When AuAgTeSe₃ (space group P2₁/m, monoclinic) is calculated with r2SCAN+rVV10, the ΔHf is -0.07 eV/atom.
When Zr₂Si₃ (space group Fmmm, orthorhombic) is calculated with r2SCAN meta-GGA, the ΔHf is -0.74 eV/atom.
We ran r2SCAN+rVV10 on PbCrO(BO3) (space group Pnma) and found that its ΔHf is -2.25 eV/atom.
When Zn₈Ag₃Sc (space group P3m1, trigonal) is calculated with DFT-LDA, the ΔHf is -0.15 eV/atom.
We ran r2SCAN+rVV10 on ZnRb₂GeTe₄ (space group I4̄2m, tetragonal) and found that its ΔHf is -0.72 eV/atom.
When CuBaS₃ (space group P2₁, monoclinic) is calculated with r2SCANh, the ΔHf is -1.07 eV/atom.
We ran r2SCAN meta-GGA on InCu₅Ca (space group R3̄m, rhombohedral) and found that its ΔHf is -0.16 eV/atom.
When Al₂₄Ga₇BiN₃₂ (space group Cm, monoclinic) is calculated with r2SCANh, the ΔHf is -1.32 eV/atom.
When Nb2Mg4O9 (P-3c1) is measured, the formation enthalpy is -4424 kJ/mol (powder, DSC heat of reaction of MgO with Nb2O5). When Nb₂Mg₄O₉ (space group P3̄c1, trigonal) is calculated with r2SCAN+rVV10, the ΔHf is -3.05 eV/atom.
When Rh3Si7 (space group Im-3m) is calculated with r2SCAN meta-GGA, the ΔHf is -0.40 eV/atom.
We ran r2SCAN meta-GGA on Sc₂₄Ge₇N₁₆S (space group P6̄m2, hexagonal) (no spin) and found that its ΔHf is -1.73 eV/atom.
We ran r2SCAN meta-GGA on SnCdCu₂Se₃S (space group Cm, monoclinic) and found that its ΔHf is -0.47 eV/atom.
When RuZr₇Ba₁₆O₃₂ (space group P4/mmm, tetragonal) is calculated with r2SCAN0, the ΔHf is -3.29 eV/atom.
When Zr₂Ca₃O₇ (space group I4/mmm, tetragonal) is calculated with r2SCAN meta-GGA, the ΔHf is -3.36 eV/atom.
We ran r2SCAN+U on RbBrF₄ (space group I4/mcm, tetragonal) and found that its ΔHf is -1.75 eV/atom.
When Ag2In2GeS6 (space group Cc) is calculated with r2SCAN meta-GGA, the ΔHf is -0.53 eV/atom.
We ran r2SCAN+rVV10 on CuAlTe2 (space group I-42d) and found that its ΔHf is -0.40 eV/atom.
When Zn₂GaB₃C₁₆N₁₆ (space group P3m1, trigonal) is calculated with r2SCAN+rVV10, the ΔHf is 0.25 eV/atom.
When TaTi₁₅S₃₂ (space group R3̄m, rhombohedral) is calculated with r2SCANh, the ΔHf is -1.51 eV/atom.
We ran r2SCAN meta-GGA on CaHf4N6 (space group Cmcm) and found that its ΔHf is -1.88 eV/atom.
When Sn₄In₂NiY₂ (space group Cmmm, orthorhombic) is calculated with r2SCAN+rVV10, the ΔHf is -0.52 eV/atom.
We ran r2SCAN+rVV10 on Cu₈Ge₃ (space group C2/m, monoclinic) and found that its ΔHf is 0.05 eV/atom.
When ordered W₀.₅Mo₀.₅C (space group Pmm2, orthorhombic) is calculated with r2SCAN meta-GGA, the ΔHf is -0.14 eV/atom.
When ZrGe₂O₆ (space group P3̄1m, trigonal) is calculated with r2SCAN meta-GGA, the ΔHf is -2.44 eV/atom.